Computed values

## zinc-blende GaP [F-43m, No. 216], lattice fixed to that of AlP
DFT (PBE) results
mean electronic relative permittivity: 10.73
long-wavelength refractive index (mean over directions): 3.276
birefringence (extraordinary less ordinary index): 0.000
measured: unstrained GaP (F-43m): electronic permittivity 9.11 (300 K); unstrained GaP (zincblende, F-43m): refractive index 3.452 (about 540-590 nm where possible)

## ordered Cd0.5Hg0.5BeS2 [P3m1, No. 156], uniaxial strain ∥ [0001]: +1.5%
DFT (PBEsol) results
remark: doubtful
mean electronic relative permittivity: 7.011

## ScBAlN3 [P3m1, No. 156]
DFT (PBEsol) results
remark: doubtful
mean electronic relative permittivity: 9.443
long-wavelength refractive index (mean over directions): 3.073

## In3ClBr2 [P-6m2, No. 187]
DFT (PBEsol) results
remark: doubtful
mean electronic relative permittivity: 6.552

## cubic SrTiO3 [Pm-3m, No. 221]
DFT (PBE) results
mean electronic relative permittivity: 6.161
long-wavelength refractive index (mean over directions): 2.482
birefringence (extraordinary less ordinary index): 0.000
measured: electronic permittivity 5.1 (cubic perovskite, single crystal, ellipsometry), refractive index 2.49; SrTiO3 (phase not stated): size of the birefringence 0.001 (single crystal, 99% 18O-substituted, ferroelectric, approximate low-temperature maximum, zero field, rotating analyzer)

## Ga2AlPAs2 [P3m1, No. 156]
DFT (PBE) results
remark: doubtful
mean electronic relative permittivity: 11.52

## ordered ZrS1.5Se0.5 [P3m1, No. 156]
PBE+D3(BJ) results
remark: doubtful
mean electronic relative permittivity: 11.63

## rhombohedral BaTiO3 [R3m], +3% biaxial strain in the (0001) plane, other dimensions held
DFT-LDA results
mean electronic relative permittivity: 5.220
long-wavelength refractive index (mean over directions): 2.285
birefringence (extraordinary less ordinary index): -0.207
measured: unstrained BaTiO3 (P4mm): electronic permittivity 5.8 (square of refractive index), size of the birefringence 0.07 (single crystal); unstrained BaTiO3 (perovskite): refractive index 2.4 (optical)